InSc6N7 in R-3m, rhombohedral
functional: optB88-vdW
remark: doubtful: it includes the strain energy of another functional's geometry
formation energy per atom: -2.06 eV per atom

MoWO6 in P4mm, tetragonal
functional: revTPSS
formation energy per atom: -1.89 eV per atom

MnHoSi in Pnma, orthorhombic
functional: DFT-PBE
formation energy per atom: -0.54 eV per atom

TaHfSi2 in R-3m, rhombohedral
functional: DFT-PBEsol
formation energy per atom: -0.36 eV per atom

NiCoRuSi6 in P3m1, trigonal
functional: DFT-PBE
formation energy per atom: -0.38 eV per atom

MnHfNi2O6 in R3, rhombohedral
functional: DFT-PBE
remark: not the ground state
formation energy per atom: -1.70 eV per atom

GaTlSSe in P3m1, trigonal
functional: MACE-MPA-0+D3(BJ) (machine-learned potential)
formation energy per atom: -0.36 eV per atom

FeCu in P-6m2, hexagonal
functional: DFT-PBEsol
formation energy per atom: 0.17 eV per atom
experimental value: FeCu (alloy, Fm-3m): formation enthalpy 25.99 kJ/mol (DSC heat of decomposition into Fe and Cu)